Simulation summary

- Cs2Ac2SeS3 (Pm), uniaxial strain ε = +1.6% along [100]: HSE06 theoretical band gap 3.4 eV
- NaLiCdO2 (P3m1), (11-20) in-plane biaxial strain of -1.5%: PBEsol energy relative to the unstrained cell 2.159 meV/atom, mean in-plane stress, positive in tension -1.901 GPa
- Li2PbGeCl6 (R3): G0W0+BSE binding energy of the lowest direct exciton 1.031 eV, energy of the lowest bright exciton 5.012 eV, refractive index at 589 nm with excitons 1.938
- trigonal Cs3Bi2Cl9: SCAN theoretical smallest direct gap 3.381 eV [expt.: Cs3Bi2Cl9 (Pnma): smallest direct gap 4.42 eV (295 K, continuum onset)]
- In2SiS (R-3m): PET-MAD-S 1.6 (machine-learned potential) lowest optical phonon at the zone centre (negative if imaginary) 33.40 cm⁻¹
- GaAlAsSb (R3m), (0001) in-plane biaxial strain of -3%: LAK volume 26 Å³/atom
- wurtzite BP (P63mc): r2SCAN+D3(BJ) volume 11 Å³/atom [expt.: BP (F-43m): volume 11.68 Å³/atom (diffraction)]
- Zr2TiGa (P4/mmm): SevenNet-l3i5 (machine-learned potential) bulk modulus 106 GPa
- Ni6BiSb (Cmmm): vdW-DF3-opt2 density of states within about 0.4 eV of the Fermi level 0.945 states/eV per atom, energy of mixing from Ni3Sb and Ni3Bi in the I4/mmm structure 5.142 meV/atom
- SrHfNbVO8 (Cm): CHGNet 0.3.0+D3(BJ) (machine-learned potential) volume 16 Å³/atom
- Ge3Si (P-4m2), uniaxial strain ε = +3% along [001]: r²SCAN volume 22 Å³/atom
- NbAl (Pnma): PBEsol+DMFT largest lasting moment of a d shell in the paramagnet 0.111 μB, largest instantaneous moment of a d shell 1.746 μB, mass enhancement of the quasiparticles 1.109
- Na2LaBiTe4 (P2/m): LDA volume 31 Å³/atom
- BaPb3O4 (I4mm), uniaxial strain ε = +0.75% along [100]: r²SCAN energy relative to the unstrained cell 0.316 meV/atom, uniaxial stress, positive in tension 0.639 GPa
- TaZnSi2 (P4/mmm): rev-vdW-DF2 theoretical band gap 0.0 eV
- Mg2CdZnO4 (R3m): r²SCAN (remark: doubtful) lattice thermal conductivity along the c axis at 300 K 3.724 W/(m K)